With GGA-PBE, we obtain for Al2C3Hf8N3 (space group No. 156) a ρ_calc of 11.41 g/cc, a nearest-neighbor distance averaged over all atoms of 2.355 Å, a cell parameter a of 3.246 Å, a c-axis length of 24.88 Å and an average distance from the Hf site to its first coordination shell of 2.281 Å. With GGA-PBEsol, we obtain for CdHgS4Sn (space group No. 82) a ρ_calc of 5.390 g/cc, a nearest-neighbor distance averaged over all atoms of 2.454 Å, a cell parameter a of 5.559 Å, a c-axis length of 11.17 Å and an avg. NN distance at the S site (3 neighbors) of 2.502 Å. Calculations on MoS4Ti (space group No. 187) with rev-vdW-DF2 yield a ρ_calc of 4.107 g/cc, a nearest-neighbor distance averaged over all atoms of 2.419 Å, a cell parameter a of 3.239 Å, a c-axis length of 12.11 Å and an avg. NN distance at the Ti site (6 neighbors) of 2.415 Å. Calculations on LuScO3 (lutetium scandate) (space group No. 140) with GGA-PBE yield a ρ_calc of 7.190 g/cc, a nearest-neighbor distance averaged over all atoms of 2.099 Å, a cell parameter a of 5.605 Å, a c-axis length of 7.879 Å and an avg. NN distance at the Lu site (4 neighbors) of 2.348 Å. With r²SCAN, we obtain for GaO2Sn (space group No. 166) (under 7.5 GPa pressure) a ρ_calc of 7.488 g/cc, a nearest-neighbor distance averaged over all atoms of 2.191 Å and an avg. NN distance at the O site (6 neighbors) of 2.334 Å. With GGA-PBEsol, we obtain for Al4GaN5 (space group No. 160) a ρ_calc of 3.857 g/cc, a nearest-neighbor distance averaged over all atoms of 1.898 Å, a cell parameter a of 3.113 Å, a c-axis length of 38.12 Å and an avg. NN distance at the N site (4 neighbors) of 1.906 Å. With GGA-PBEsol, we obtain for AgAsEu (space group No. 194) a ρ_calc of 8.325 g/cc, a nearest-neighbor distance averaged over all atoms of 2.793 Å, a cell parameter a of 4.466 Å, a c-axis length of 7.730 Å and an avg. NN distance at the Eu site (12 neighbors) of 3.222 Å. In the lab, AgAsEu (P63/mmc) shows a density of 7.76 g/cm³ (Ni2In type, single crystal, X-ray density, X-ray diffraction) and a = 4.516, c = 8.107 Å. With GGA-PBE, we obtain for Hf3N7Si4 (space group No. 71) a ρ_calc of 8.909 g/cc, a nearest-neighbor distance averaged over all atoms of 1.969 Å, a cell parameter a of 2.805 Å, a unit-cell parameter b of 4.475 Å, a c-axis length of 22.16 Å and an avg. NN distance at the Si site (6 neighbors) of 2.038 Å. With GGA-PBEsol, we obtain for TiGeC2 (space group P63mc) a ρ_calc of 4.830 g/cc, a nearest-neighbor distance averaged over all atoms of 1.992 Å, a cell parameter a of 3.300 Å, a c-axis length of 10.54 Å and an avg. NN distance at the Ge site (4 neighbors) of 1.994 Å. With GGA-PBEsol, we obtain for Y2NiCoO6 (space group P-6m2) (remark: not the ground state) a ρ_calc of 5.502 g/cc, a nearest-neighbor distance averaged over all atoms of 1.934 Å, a cell parameter a of 3.504 Å, a c-axis length of 11.11 Å and an avg. NN distance at the Ni site (5 neighbors) of 1.942 Å. With r²SCAN, we obtain for ClPZn2 (space group No. 156) a ρ_calc of 3.640 g/cc, a nearest-neighbor distance averaged over all atoms of 2.331 Å, a cell parameter a of 3.949 Å, a c-axis length of 6.661 Å and an average distance from the Zn site to its first coordination shell of 2.276 Å. Calculations on Ga2SSe (space group No. 187) with PBE+D3(BJ) (remark: doubtful) yield a ρ_calc of 4.552 g/cc and a c-axis length of 15.57 Å. With GGA-PBEsol, we obtain for Co3Mn2Pd (space group No. 156) a ρ_calc of 9.723 g/cc, a nearest-neighbor distance averaged over all atoms of 2.430 Å, a cell parameter a of 2.518 Å, a c-axis length of 12.23 Å and an avg. NN distance at the Mn site (12 neighbors) of 2.474 Å. With GGA-PBEsol, we obtain for ClKPTi (space group No. 160) a ρ_calc of 2.917 g/cc, a nearest-neighbor distance averaged over all atoms of 2.668 Å, a cell parameter a of 3.704 Å, a c-axis length of 22.05 Å and an avg. NN distance at the Cl site (3 neighbors) of 2.748 Å. Calculations on cubic perovskite lead hafnate (optimization started from an orthorhombic Pmmm cell) with GGA-PBE yield a ρ_calc of 9.941 g/cc, a nearest-neighbor distance averaged over all atoms of 2.257 Å, a cell parameter a of 4.169 Å and a minimum Pb–neighbor distance d_min of 2.948 Å. Calculations on Sn2ZrSiO6 (space group Amm2) with r²SCAN yield a ρ_calc of 5.628 g/cc, a nearest-neighbor distance averaged over all atoms of 1.870 Å, a cell parameter a of 7.109 Å, a unit-cell parameter b of 5.907 Å, a c-axis length of 6.363 Å and an avg. NN distance at the Sn site (5 neighbors) of 2.388 Å. Calculations on SbBP2 (space group P-3m1) with PBE+D3(BJ) yield a ρ_calc of 4.787 g/cc, a nearest-neighbor distance averaged over all atoms of 2.108 Å, a cell parameter a of 3.202 Å, a c-axis length of 15.20 Å and an average distance from the Sb site to its first coordination shell of 2.344 Å. Calculations on GePdPt5Si5 (space group No. 6) with GGA-PBE yield a ρ_calc of 11.90 g/cc, a nearest-neighbor distance averaged over all atoms of 2.464 Å, a cell parameter a of 6.087 Å, a unit-cell parameter b of 3.479 Å, a c-axis length of 8.536 Å and an angle between the a and c axes of the conventional cell of 91.32 °. With PBE+D3(BJ), we obtain for Sn3S4Se2 (space group C2/m) (C2/m order with 44% unlike pairs) a ρ_calc of 5.049 g/cc, a nearest-neighbor distance averaged over all atoms of 2.608 Å, a cell parameter a of 13.41 Å, a unit-cell parameter b of 3.723 Å, a c-axis length of 8.711 Å and an angle between the a and c axes of the conventional cell of 103.7 °. Calculations on rock-salt scandium arsenide with GGA-PBE yield a ρ_calc of 4.816 g/cc, a nearest-neighbor distance averaged over all atoms of 2.744 Å, a cell parameter a of 5.489 Å and an avg. NN distance at the As site (6 neighbors) of 2.744 Å. In experiments on it, a = 5.487 Å (NaCl type). Calculations on B1 lithium fluoride with GGA-PBE yield a ρ_calc of 2.577 g/cc, a nearest-neighbor distance averaged over all atoms of 2.029 Å, a cell parameter a of 4.059 Å and an avg. NN distance at the Li site (6 neighbors) of 2.029 Å. In the lab, it shows a density of 2.6 g/cm³ (rock-salt) and a = 4.026 Å. With GGA-PBEsol, we obtain for Ga2InP3 (space group No. 146) a ρ_calc of 4.415 g/cc, a nearest-neighbor distance averaged over all atoms of 2.382 Å, a cell parameter a of 6.817 Å, a c-axis length of 19.47 Å and an avg. NN distance at the P site (4 neighbors) of 2.420 Å. Calculations on Si8W3Zr (space group No. 38) with r²SCAN yield a ρ_calc of 8.183 g/cc, a nearest-neighbor distance averaged over all atoms of 2.516 Å, a cell parameter a of 7.992 Å, a unit-cell parameter b of 3.382 Å, a c-axis length of 13.02 Å and an avg. NN distance at the W site (10 neighbors) of 2.652 Å. Calculations on fcc cobalt with GGA-PBE yield a ρ_calc of 9.022 g/cc, a nearest-neighbor distance averaged over all atoms of 2.485 Å, a cell parameter a of 3.514 Å and an avg. NN distance at the Co site (12 neighbors) of 2.485 Å. In the lab, Co (Fm-3m) shows a density of 8.8 g/cm³ (fcc, 298 K) and a = 3.544 Å (αCo (fcc)). Calculations on B4CoFe3 (space group No. 21) with GGA-PBEsol yield a ρ_calc of 7.221 g/cc, a nearest-neighbor distance averaged over all atoms of 1.949 Å, a cell parameter a of 4.106 Å, a unit-cell parameter b of 14.69 Å and a c-axis length of 4.113 Å. With GGA-PBEsol, we obtain for Ag2InTm (space group No. 225) a ρ_calc of 10.14 g/cc, a nearest-neighbor distance averaged over all atoms of 2.983 Å, a cell parameter a of 6.890 Å and an avg. NN distance at the Ag site (8 neighbors) of 2.983 Å. Experiment gives it a = 6.867 Å (powder). With GGA-PBE, we obtain for Li2Co3TaO8 (space group R-3m) a ρ_calc of 5.986 g/cc, a nearest-neighbor distance averaged over all atoms of 1.932 Å, a cell parameter a of 5.838 Å, a c-axis length of 14.09 Å and an avg. NN distance at the Ta site (6 neighbors) of 2.007 Å. Calculations on ZrSe2 (zirconium diselenide) (space group No. 225) with GGA-PBEsol yield a ρ_calc of 6.005 g/cc, a nearest-neighbor distance averaged over all atoms of 2.818 Å, a cell parameter a of 6.508 Å and an avg. NN distance at the Se site (4 neighbors) of 2.818 Å. When ZrSe2 (P-3m1) is measured, the density is 5.47 g/cm³. Calculations on LiNaO6Ta2 (space group No. 155) with GGA-PBE yield a ρ_calc of 7.038 g/cc, a nearest-neighbor distance averaged over all atoms of 2.034 Å, a cell parameter a of 5.390 Å, a c-axis length of 13.72 Å and an avg. NN distance at the Na site (12 neighbors) of 2.759 Å. With GGA-PBE, we obtain for O4SnZr (space group No. 65) a ρ_calc of 5.934 g/cc, a nearest-neighbor distance averaged over all atoms of 2.095 Å, a cell parameter a of 6.857 Å, a unit-cell parameter b of 6.923 Å, a c-axis length of 3.230 Å and an avg. NN distance at the Zr site (6 neighbors) of 2.105 Å. With PBE+D3(BJ), we obtain for Se5Te3W4 (space group No. 156) a ρ_calc of 9.772 g/cc, a nearest-neighbor distance averaged over all atoms of 2.602 Å, a cell parameter a of 3.359 Å, a c-axis length of 26.31 Å and an avg. NN distance at the W site (6 neighbors) of 2.609 Å. Calculations on AlInN4Sb2 (space group No. 156) with GGA-PBE yield a ρ_calc of 5.667 g/cc, a nearest-neighbor distance averaged over all atoms of 2.099 Å and a cell parameter a of 3.362 Å.